Simulation summary

compound & symmetry & expt. & theory & remark & result \\
\hline
LaBiOSe2 & P21/m & - & HSE06 & - & calculated lowest direct bandgap 1.02 eV \\
ScPdP & Pnma & - & r2SCAN & - & bulk modulus B0 146 GPa \\
NaPrTiO4 & Pmc21 & - & HSE06 & 4f levels left out & calculated lowest direct bandgap 4.31 eV \\
LaRhSn2 & Cmcm & - & r2SCAN & - & E_form -0.82 eV per atom \\
Rb3DyF6 & Fm-3m & - & HSE06 & 4f levels left out & calculated band gap 7.79 eV \\
Be2TeSe & I-42d & - & r2SCAN+rVV10 & - & atomic volume 19.6 Å^3/atom \\
V5Ni4P4 & I4/m & - & PBE & - & D_calc 6.59 g/cm3; energy relative to competing phases -24 meV/atom; cohesive energy (E_coh) 5.37 eV per atom; total density of states (TDOS) at EF 0.66 per eV per atom \\
Sc3ZrSi8 & Pmm2 & - & r2SCAN & - & atomic volume 16.8 Å^3/atom \\
tetragonal PbVO3 & - & - & r2SCAN & - & shear modulus 45 GPa; Young modulus 109 GPa \\
Tl2Au2SnS4 & P2/c & - & r2SCAN+rVV10 & - & atomic volume 25.2 Å^3/atom \\
Fe2TaIn & Fm-3m & - & r2SCAN & - & bulk modulus B0 152 GPa \\
Ca3Zn5Ge & Ima2 & - & r2SCAN & - & E_form -0.41 eV per atom \\
TaSCl3 & P-1 & - & r2SCAN+rVV10 & - & total magnetic moment per atom 0.00 Bohr magnetons per atom \\
Sr2NiRhO6 & Fm-3m & - & r2SCAN & - & atomic volume 11.9 Å^3/atom \\
NaCrTe3 & Cmcm & - & PBE & - & E_form -0.30 eV per atom \\
Sb2O5 & Cc & - & r2SCAN & - & total magnetic moment per atom 0.00 Bohr magnetons per atom \\
CuNiF6 & R-3 & - & r2SCAN & - & atomic volume 10.8 Å^3/atom \\
CoCl2·2H2O & I-4m2 & CoCl2(H2O)2 (C2/m): formation enthalpy = -220.6 kcal/mol (298.15 K) & r2SCAN & - & E_form -1.02 eV per atom \\
SnO2 & I4/m & SnO2 (P42/mnm): volume = 11.97 Å³/atom (diffraction) & r2SCAN+rVV10 & - & atomic volume 14.9 Å^3/atom \\
CuZnBS3 & C2221 & - & HSE06 & - & E_form -0.60 eV per atom \\
Ta2FeB2 & P4/mbm & - & PBEsol+DMFT at 600 K with a fixed double counting & - & percentage of magnetic-ion-derived states at the poorer edge of the DMFT gap Eg, reported as 0 if Eg is zero or set by a wide band 0.0 %; mean persistent Fe moment (DMFT) 1.6 Bohr magnetons \\
CsFeWCl7 & P42/mmc & - & r2SCAN+rVV10 & - & E_form -1.39 eV per atom \\
Li3Fe(PO4)2 & C2/m & - & r2SCAN+U & - & D_calc 3.28 g/cm3; energy relative to competing phases 14 meV/atom \\
Tl3SbTe3 & R3m & - & HSEsol & - & E_form -0.22 eV per atom \\
distorted antiperovskite Ca3AsN & - & - & diffusion Monte Carlo on cohesion (with LDA's fixed nodes, against r2SCAN) & - & DMC correction to the cohesive energy -0.22 eV per atom \\
Cd2VO4 & P42/ncm & - & r2SCAN+U & - & total magnetic moment per atom 0.00 Bohr magnetons per atom \\
Tm4SeS5 & P1 & - & r2SCAN & - & D_calc 5.95 g/cm3 \\
Ag3BiS3 & P-1 & - & r2SCAN & - & r2SCAN-calculated ε_inf 10.18 \\
CrVO3F & Amm2 & - & r2SCAN+U fit to orders, Monte Carlo & - & TC (energy-mapping method) 202 K \\
NiOsO3(OH) & Pc & - & r2SCAN+U & - & maximum on-site magnetic moment 1.65 Bohr magnetons; saturation magnetization 0.00 T \\
InSn2Ge2Te & P-3m1 & - & HSE06 & - & calculated band gap 0.39 eV \\
SmAgSb2 & P4/nmm & - & r2SCAN & - & atomic volume 25.3 Å^3/atom \\